[PET-OMat-S (machine-learned potential)] ordered In₀.₈₇₅Ga₀.₁₂₅As₀.₁₂₅Sb₀.₈₇₅ in No. 160, ε_[0001] = -1.2%, uniaxial: cell volume per atom = 35 Å3/atom
[LDA] aluminum nitride in No. 225: cell volume per atom = 8 Å3/atom; vs observed: AlN (P63mc): volume 10.43 Å³/atom (diffraction)
[r²SCAN] NbZrN₂ in No. 123, -3.6% (110) biaxial strain: density of states within about 0.2 eV of the Fermi energy = 0.392 states/eV per atom, average Fermi velocity = 8.859 10⁵ m/s, total energy per atom referenced to zero strain = 70.40 meV per atom, mean in-plane stress σ∥ (positive = tensile) = -30.75 GPa
[rigid-ion Morse (force field)] Ti₂SnO₆ in No. 5, +1% (001) biaxial strain (remark: doubtful: this method may have relaxed the cell to another structure than the given one): total energy per atom referenced to zero strain = 0.804 meV per atom, mean in-plane stress σ∥ (positive = tensile) = 0.622 GPa
[PET-OMat-S (machine-learned potential)] Ni₂Fe₃ in No. 123, +1.2% (001) biaxial strain: cell volume per atom = 11 Å3/atom
[CHGNet 0.3.0 (machine-learned potential)] Nb₄HfN₅ in No. 71, under 10 GPa: cell volume per atom = 11 Å3/atom
[r²SCAN] ordered SrHf₀.₅Ti₀.₅O₃ in No. 38, +1.5% (001) biaxial strain: distance from oxygen to the furthest atom in its first coordination sphere = 2.098 Å, strain along the (001) plane normal = -1.040 %
[PBE] Ru₆CN₂ in No. 149: density of states within about 0.2 eV of the Fermi energy = 0.931 states/eV per atom
[rev-vdW-DF2] ordered PtS₀.₇₅Se₁.₂₅ in No. 156, +3% shear, axes [0001] and [1-100]: ⟨dNN⟩ = 2.479 Å, min. Se–1NN distance = 2.506 Å, distance from selenium to the furthest atom in its first coordination sphere = 2.529 Å
[PBEsol] KBiTi2O6 in I-42m: D_calc = 6.283 g/cm3, ⟨dNN⟩ = 2.073 Å, a = 5.434 Å, c lattice constant = 7.874 Å, average Bi-site bond length (12 nearest neighbors) = 2.742 Å; vs observed: K0.5Bi0.5TiO3 (alloy, tetragonal, P4mm): density 5.77 g/cm³ (ceramic, 298 K, X-ray density, powder XRD Rietveld)
[PBEsol] Al₅Mo in No. 182: cell volume per atom = 15 Å3/atom; vs observed: volume 15.43 Å³/atom (diffraction)
[MACE-MPA-0 (machine-learned potential)] ordered KTa₀.₅Nb₀.₅O₃ in No. 123 (remark: without LO-TO splitting): highest phonon wavenumber at q = 0 (without LO–TO splitting) = 831 cm-1
[HSE06] ordered Cd₀.₅Zn₀.₅Se₀.₅Te₀.₅ in No. 156, +3% biaxial strain in (10-10), no Poisson relaxation: theoretical electronic band gap = 1.3 eV
[vdW-DF-C09] Si₂Ge₂C in No. 8: cell volume per atom = 17 Å3/atom
[PBE] Sb₃InSe₂Te₄, isolated sheet, in-plane uniaxial ε = +0.75%, ⊥ shortest lattice translation: a = 4.213 Å, b = 7.404 Å, ⟨dNN⟩ = 2.918 Å, separation of the outermost nuclei along the surface normal = 7.001 Å, min. Sb–1NN distance = 2.888 Å, distance from antimony to the furthest atom in its first coordination sphere = 3.220 Å
[SCAN] Al₃B₅C in No. 38: density of states within about 0.2 eV of the Fermi energy = 0.155 states/eV per atom
[PBE] MoW₂Nb in No. 6, under 4 GPa: cell volume per atom = 16 Å3/atom
[mBJ] ordered Ge₀.₅Si₂.₅N₄ in No. 166, -1.5% (0001) biaxial strain: theoretical min. direct gap = 4.023 eV
[LDA] MgPbS₂ in No. 160: hole eff. mass (directional harmonic avg.) = 0.671 m0
[PBEsol] AlInScN₃ in No. 107: cell volume per atom = 11 Å3/atom
[r²SCAN] Mg₂RbAsSe in No. 119: cell volume per atom = 32 Å3/atom
[PBEsol] ZrNbO4 in P4/mmm, +2.25% shear strain between [110] and [001]: ⟨dNN⟩ = 2.147 Å, min. O–1NN distance = 2.142 Å, distance from oxygen to the furthest atom in its first coordination sphere = 2.544 Å
[PBEsol] PbCdSSe in No. 160, +1% (11-20) biaxial strain: strain along the (11-20) plane normal = -0.992 %
[PBEsol] ordered CaSe₀.₅Te₀.₅ in No. 187: D_calc = 4.176 g/cm3, ⟨dNN⟩ = 3.030 Å, a = 4.228 Å, c lattice constant = 7.364 Å, average Ca-site bond length (7 nearest neighbors) = 3.121 Å